orthorhombic Li2Ga [Cmcm], +2% axial strain along [010] at fixed cross-section; r²SCAN; wavenumber of the lowest-lying optical phonon at the Brillouin zone centre (negative if imaginary): 75.18 cm⁻¹
orthorhombic YIn2GaN4 [Pmm2]; r²SCAN; wavenumber of the lowest-lying optical phonon at the Brillouin zone centre (negative if imaginary): 94.13 cm⁻¹
GeSbSe3 [R-3], +0.5% uniaxial strain along [1-100]; PET-OMat-S+D3(BJ) (machine-learned potential); wavenumber of the lowest-lying optical phonon at the Brillouin zone centre (negative if imaginary): 35.86 cm⁻¹
rhombohedral NaNCO [R3m], under an applied pressure of 5 GPa; GGA-PBEsol; wavenumber of the lowest-lying optical phonon at the Brillouin zone centre (negative if imaginary): 152.1 cm⁻¹
orthorhombic Zr2Ni2Sn [Cmmm], +1.5% equibiaxial strain in (010); r²SCAN; wavenumber of the lowest-lying optical phonon at the Brillouin zone centre (negative if imaginary): 87.89 cm⁻¹
SrHOI [P63mc]; LDA; wavenumber of the lowest-lying optical phonon at the Brillouin zone centre (negative if imaginary): 27.03 cm⁻¹; one-third of the trace of the high-frequency dielectric tensor: 3.749; directionally averaged long-wavelength refractive index: 1.936; optical birefringence (extraordinary minus ordinary): -0.018
anticotunnite lithium oxide, +0.5% uniaxial deformation along [010]; r2SCAN+D4; wavenumber of the lowest-lying optical phonon at the Brillouin zone centre (negative if imaginary): 160.3 cm⁻¹; one-third of the trace of the high-frequency dielectric tensor: 2.865; directionally averaged long-wavelength refractive index: 1.693 [lab value: unstrained Li2O (Fm-3m): electronic permittivity = 2.68 (infrared reflectivity); unstrained Li2O (cubic, Fm-3m): refractive index = 1.644 (at 589 nm, 298 K)]
monoclinic ordered Sr0.75Ca0.25Se2 [P2], +2.4% uniaxial deformation along [001]; PET-MAD-S 1.6+D3(BJ) (machine-learned potential); wavenumber of the lowest-lying optical phonon at the Brillouin zone centre (negative if imaginary): 50.91 cm⁻¹
Mg2Zn2S3Te [P3m1]; PET-OMAD-S (machine-learned potential); wavenumber of the lowest-lying optical phonon at the Brillouin zone centre (negative if imaginary): 44.73 cm⁻¹; average lattice thermal conductivity at 300 K: 4.765 W/(m·K); κph(300 K) perpendicular to the c axis: 5.567 W/(m·K); κL along the c axis at 300 K: 3.163 W/(m·K); direction-averaged lattice contribution to the thermal conductivity at 300 K with every element isotopically pure: 4.907 W/(m·K)
rhombohedral V4Mo [R-3m], under an applied pressure of 4 GPa; r²SCAN; wavenumber of the lowest-lying optical phonon at the Brillouin zone centre (negative if imaginary): 215.4 cm⁻¹
hexagonal Pb2CGe [P63mc]; HSE06; wavenumber of the lowest-lying optical phonon at the Brillouin zone centre (negative if imaginary): 25.34 cm⁻¹
orthorhombic Ag3Sn, +1.5% axial strain along [010] at fixed cross-section; HSE06; wavenumber of the lowest-lying optical phonon at the Brillouin zone centre (negative if imaginary): 60.71 cm⁻¹
hexagonal SrPtP [P63/mmc]; GGA-PBEsol; wavenumber of the lowest-lying optical phonon at the Brillouin zone centre (negative if imaginary): 58.85 cm⁻¹
cubic ordered Ge0.5Si2.5N4 [F-43m], under an applied pressure of 4 GPa; r²SCAN; wavenumber of the lowest-lying optical phonon at the Brillouin zone centre (negative if imaginary): 301.5 cm⁻¹; average lattice thermal conductivity at 300 K: 91.90 W/(m·K); direction-averaged lattice contribution to the thermal conductivity at 300 K with every element isotopically pure: 98.49 W/(m·K)
tetragonal In3BN2P2 [P-4m2]; MACE-MPA-0 (machine-learned potential); wavenumber of the lowest-lying optical phonon at the Brillouin zone centre (negative if imaginary): 61.00 cm⁻¹
trigonal InB2AsSb2 [P3m1]; HSE06; wavenumber of the lowest-lying optical phonon at the Brillouin zone centre (negative if imaginary): 18.70 cm⁻¹
monoclinic Cu2CdSiSTe2Se [Cm], +1.2% shear deformation between [100] and [010]; HSE06; wavenumber of the lowest-lying optical phonon at the Brillouin zone centre (negative if imaginary): 45.49 cm⁻¹
YAuCuSi2 [I-4m2]; HSE06; wavenumber of the lowest-lying optical phonon at the Brillouin zone centre (negative if imaginary): 96.92 cm⁻¹
tetragonal Ag3BiTe4 [I-42m]; vdW-DF-cx; wavenumber of the lowest-lying optical phonon at the Brillouin zone centre (negative if imaginary): 21.17 cm⁻¹
Pt2S2ClF3 [P1]; r2SCAN+rVV10; wavenumber of the lowest-lying optical phonon at the Brillouin zone centre (negative if imaginary): 69.86 cm⁻¹
tetragonal LaHg3Al [I4mm], +1% equibiaxial strain in (001); r²SCAN; wavenumber of the lowest-lying optical phonon at the Brillouin zone centre (negative if imaginary): 30.34 cm⁻¹
trigonal SrMn2P2 [P-3m1]; GGA-PBEsol; wavenumber of the lowest-lying optical phonon at the Brillouin zone centre (negative if imaginary): 139.8 cm⁻¹
rhombohedral ordered In0.6Al0.4As0.8Sb0.2 [R3m]; r²SCAN; wavenumber of the lowest-lying optical phonon at the Brillouin zone centre (negative if imaginary): 31.32 cm⁻¹
BaSr3Pd [I4mm]; GGA-PBEsol; wavenumber of the lowest-lying optical phonon at the Brillouin zone centre (negative if imaginary): 55.23 cm⁻¹